{"compound": "inverse perovskite AlNSc₃", "method": "PET-OMat-S (machine-learned potential)", "volume [Å³/atom]": 17.3}
{"compound": "Au₂RhSc", "space_group": "P4/mmm, #123", "system": "+1.5% [110] uniaxial strain", "method": "DFT-LDA", "volume [Å³/atom]": 15.9}
{"compound": "Ag₂GaO₄Tl", "space_group": "P3̄m1, #164", "method": "PET-MAD-S 1.6 (machine-learned potential)", "volume [Å³/atom]": 13.9}
{"compound": "Ca2SnGeSe4", "space_group": "P2/m", "system": "-0.75% biaxial strain in the (001) plane", "method": "HSE06 hybrid DFT", "volume [Å³/atom]": 25.7}
{"compound": "S₈TaV₂W", "space_group": "Pmm2, #25", "method": "rVV10", "volume [Å³/atom]": 18.7}
{"compound": "Pb₄SSe₂Te", "space_group": "R3m, #160", "system": "ε_biax = +3% in the (112̄0) plane", "method": "vdW-DF-C09", "volume [Å³/atom]": 30.7}
{"compound": "CuNbNiRu", "space_group": "Pmmm, #47", "method": "DFT (PBEsol)", "volume [Å³/atom]": 13.0}
{"compound": "WC-type NNb", "space_group": "P6̄m2, #187", "system": "pressurized to 7.5 GPa", "method": "DFT-LDA", "volume [Å³/atom]": 10.2, "experiment": "NNb (P-6m2) at ambient pressure: volume 10.44 Å³/atom (diffraction)"}
{"compound": "Cu₄LiZr", "space_group": "F4̄3m, #216", "method": "MS-PBEl", "volume [Å³/atom]": 13.8}
{"compound": "Bi₃In₈P₅", "space_group": "I4̄m2, #119", "method": "DFT (PBEsol)", "volume [Å³/atom]": 29.7}
{"compound": "rock-salt SZn", "space_group": "Fm3̄m, #225", "method": "DFT-LDA", "volume [Å³/atom]": 15.3, "experiment": "SZn (P63mc): volume 19.81 Å³/atom (diffraction)"}
{"compound": "Al₂Fe₂GaZn", "space_group": "Amm2, #38", "method": "DFT (PBEsol)", "volume [Å³/atom]": 12.5}
{"compound": "AgMgPtZr", "space_group": "F4̄3m, #216", "method": "DFT (PBEsol)", "volume [Å³/atom]": 17.6}
{"compound": "CdZn4Te5", "space_group": "P3m1", "system": "-2% biaxial strain in the (0001) plane", "method": "r²SCAN+rVV10", "volume [Å³/atom]": 28.5}
{"compound": "Ba₃O₂P₂Te₆", "space_group": "P3̄m1, #164", "method": "r²SCAN+rVV10", "volume [Å³/atom]": 33.9}
{"compound": "weberite-type La₃O₇Ta", "method": "PET-OMat-S (machine-learned potential)", "volume [Å³/atom]": 15.2}
{"compound": "CsNa₃Rb₂Sb₂", "space_group": "R3̄m, #166", "method": "DFT (PBEsol)", "volume [Å³/atom]": 41.9}
{"compound": "PVZr", "space_group": "I4/mmm, #139", "method": "HSE06 hybrid DFT", "volume [Å³/atom]": 15.2, "experiment": "PVZr (Pnma): volume 15.39 Å³/atom (diffraction)"}
{"compound": "Heusler HfRu₂Sn", "space_group": "Fm3̄m, #225", "method": "PET-OMAD-S (machine-learned potential)", "volume [Å³/atom]": 16.1}
{"compound": "Ag₂Ba₂S₂Se", "space_group": "C2/m, #12", "method": "N12", "volume [Å³/atom]": 28.0}
{"compound": "CsIO₆Sn", "space_group": "P312, #149", "method": "mBEEF", "volume [Å³/atom]": 18.6}
{"compound": "PPbSr", "space_group": "P4/nmm, #129", "method": "HSE12s", "volume [Å³/atom]": 30.0}
{"compound": "ZrRu2Sn", "space_group": "Fm-3m", "method": "HISS", "volume [Å³/atom]": 16.3}
{"compound": "Nb₂Si₄TiW", "space_group": "Pmm2, #25", "method": "BEEF-vdW", "volume [Å³/atom]": 15.5}